Calculated properties

tetragonal spinel ZnV₂O₄ ((001)-plane biaxial strain: +3%, cell clamped out of plane) was studied in GGA-PBEsol, where its density of states within about 0.4 eV of the Fermi level equals 0.703 states/eV per atom, its largest spin moment on one atom equals 1.588 μB, its energy relative to the unstrained cell equals 22.92 meV/atom and its mean in-plane stress, positive in tension equals 11.55 GPa. Measurements on unstrained ZnV2O4 (I41/amd) find an ordered moment of 0.65 μB (for V, 1.8 K, neutron powder diffraction).
Within SevenNet-l3i5 (machine-learned potential), BaFeCoP₂ (space group #22) is found to have a shear modulus (Hill average) of 45.21 GPa, a Young's modulus (Hill average) of 115.8 GPa, a highest zone-centre vibration of the computed cell of 406.3 cm⁻¹, an energy relative to the I-4m2 order of -9.547 meV/atom, a Poisson's ratio (Hill average) of 0.281 and a longitudinal speed of sound in a polycrystal of 5.061 km/s.